First-principles data

trigonal Mg2Zn2S3Se (#156), using the Cd2Zn2S3Se cell parameters / LDA / computed band gap: 1.56 eV
rhombohedral K5CuSb2 (#166), biaxial ε∥ = +2.4%, (0001) plane / PBEsol0 / computed band gap: 1.95 eV
trigonal GeSi15 (#156), +3.6% shear, axes [0001] and [11-20] / HSE06@PBE / computed band gap: 0.85 eV
trigonal YAl5N6 (#164), using the YGa5N6 cell parameters / PBEsol / computed band gap: 0.59 eV
HfTiO4 (Pmmm), +1.5% uniaxial strain along [010] / PBEsol / computed band gap: 1.88 eV; vs expt.: HfTiO4 (orthorhombic, Pbcn): optical gap 3.42 eV (film, annealed, indirect allowed transition, XPS Hf:Ti 0.38:0.62, optical absorption)
rock-salt TiN (#225) / optB86b-vdW / computed band gap: 0.00 eV; vs expt.: band gap 0 eV (rock-salt (B1), a metal, no gap)
orthorhombic La2ScTaO7 (#65) / RPBE / computed band gap: 2.74 eV
rhombohedral MgGeN2 (#160) / PBEsol0 / computed band gap: 1.91 eV; vs expt.: MgGeN2 (Pna21): band gap 4.28 eV (film, optical transmittance)
rhombohedral CuNiSeTe (#160), at a pressure of 8 GPa / AM05 / computed band gap: 0.00 eV
cubic BaCaLaAsO6 (#216) / HSE06@PBE / computed band gap: 5.19 eV
tetragonal Ba2HfZrO6 (#123), at a pressure of 1.5 GPa / HSE06@PBE / computed band gap: 5.21 eV
trigonal WMoB4 (#164), ε_biax = +2.4% in the (0001) plane, all other strains zero / PBE / computed band gap: 0.00 eV